Simulation summary

## C₁₂H₁₂F₄CuN₂ in P-1
r²SCAN+D3(BJ)-ATM results
remark: doubtful: it includes the strain energy of another functional's geometry
ΔEf: -0.43 eV atom⁻¹

## Ga₂TeS in R3m
PBEsol+D3(BJ) results
average volume per atom: 24.3 Å^3/atom

## Si2CGe in Cmm2
DFT-r2SCAN results
maximum first-shell C–neighbour separation r_max: 2.066 Å

## NiAg2CuIn2 in P3m1
MACE-MPA-0 (machine-learned potential) results
bulk elastic modulus: 95 GPa

## Ti₃NbAl₈ in Cm
vdW-DF2 results
electronic density of states near the Fermi level (within about 0.4 eV): 0.448 states/eV per atom

## Pd₂Se₃ in R-3m
TM results
electronic density of states near the Fermi level (within about 0.2 eV): 0.543 states/eV per atom

## CdCu6In in P-6m2
PET-OMat-S (machine-learned potential) results
ΔEf: 0.03 eV atom⁻¹

## WMnFeZn in F-43m
PBEsol+SOC results
electronic density of states near the Fermi level (within about 0.2 eV): 0.934 states/eV per atom
maximum spin magnetic moment on a single atom: 0.632 μB
largest single-atom μ_orb (magnitude): 0.027 μB

## NpSe in Pm-3m
PBEsol+D3(BJ) results
bulk elastic modulus: 108 GPa
measured: NpSe (Fm-3m): bulk modulus = 60 GPa

## SrCuGe3 in I4mm
BEEF-vdW results
average volume per atom: 21.0 Å^3/atom

## RbCuF₆ in R-3
DFT (LDA) results
lowest ω_opt(Γ) (< 0 if imaginary): 100.6 cm^-1

## Rb₄NaH₅ in R-3m
vdW-DF2 results
remark: doubtful
CBM effective mass: 0.50 mₑ

## C₁₀H₆S₂ in P-1, same cell size and shape as C₁₀H₆Se₂
r²SCAN+D3(BJ)-ATM results
CBM effective mass: 1.76 mₑ

## Mg₂Cd₃ZnS₆ in P2/m
DFT-r2SCAN results
a: 6.568 Å
cell length b: 3.779 Å
c: 9.296 Å
ρ: 4.633 g/cm³
average nearest-neighbour interatomic distance: 2.543 Å
∠(a, c) of the conventional cell: 90.48 deg

## ScPd₆Ge₂ in P-62m, same cell size and shape as ScPd₆Sn₂
DFT (LDA) results
electronic density of states near the Fermi level (within about 0.2 eV): 0.361 states/eV per atom

## Hf4InC2As in P-6m2
rMS-RPBEl results
remark: doubtful: it includes the strain energy of another functional's geometry
ΔEf: -0.89 eV atom⁻¹